First-principles data

Formula; Space group; Case; Method; Volume [Å³/atom]; observed
α-Hg3S2Cl2; -; under 4 GPa pressure; PET-OMAD-S (machine-learned potential); 22.8; Hg3S2Cl2 (I213) at ambient pressure: volume = 25.52 Å³/atom (diffraction)
tetragonal CuInGeS4; I-4, no. 82; (001) in-plane biaxial strain of -1.2%; PBE; 22.9; -
tetragonal CoCuAl2 intermetallic; P4/mmm, no. 123; -3% uniaxial strain parallel to [001]; MACE-MPA-0 (machine-learned potential); 12.2; -
orthorhombic tantalum trialuminide; Cmmm, no. 65; -; r²SCAN; 16.2; TaAl3 (I4/mmm): volume = 15.75 Å³/atom (293 K, diffraction)
ε-tantalum nitride; P-62m, no. 189; -; MACE-MPA-0 (machine-learned potential); 11.2; volume = 11.34 Å³/atom (diffraction)
monoclinic AlGaNSb; Pc, no. 7; +0.5% uniaxial strain parallel to [001]; PBE; 18.7; -
brookite titanium dioxide; -; -; PET-OMat-S (machine-learned potential); 11.0; volume = 10.72 Å³/atom (diffraction)
BaSrZr2O6; P4/mmm; +1.2% biaxial strain in the (001) plane; PET-OMAD-S (machine-learned potential); 14.6; -
tetragonal zirconium diselenide; I41/amd, no. 141; -; GFN1-xTB (tight binding); 25.9; -
BiSbSeTe2; Cm; -; r²SCAN+D3(BJ); 31.9; -
Mg2Sb2O7; C2/m; -; PBEsol; 13.8; -
hexagonal TiNbAlC (titanium niobium aluminum carbide); P-6m2, no. 187; -; LDA; 13.7; -